Computed values

In the lab, YPd3 (Pm-3m) shows a volume of 16.83 Å³/atom (diffraction). MACE-MPA-0 (machine-learned potential) predicts that AuCu3-type YPd3 has a mean atomic volume of 18 Å³ per atom.
r2SCAN gives hexagonal MoAu5 intermetallic (space group P-62m, #189) a mean atomic volume of 17 Å³ per atom.
r2SCAN+rVV10 gives monoclinic AlB3N3As (space group Pm, #6) a mean atomic volume of 10 Å³ per atom.
PBEsol gives tetragonal Sc5Ru4Ga intermetallic (space group P4/mmm, #123) a mean atomic volume of 16 Å³ per atom.
r2SCAN predicts that monoclinic ordered Hf1.5Zr0.5C (space group Pm, #6) has a mean atomic volume of 17 Å³ per atom.
When HgTe (F-43m) is measured, the volume is 34.01 Å³/atom (diffraction). LDA predicts that HgTe (space group P-3m1) has a mean atomic volume of 30 Å³ per atom.
PET-OMat-S (machine-learned potential) gives rhombohedral TiBi2FeO6 (titanium bismuth iron oxide) (space group R-3, #148) (biaxially strained by -3% in the (0001) plane) a mean atomic volume of 13 Å³ per atom.
PBEsol predicts that Sc2BiSe (space group R3m) has a mean atomic volume of 23 Å³ per atom.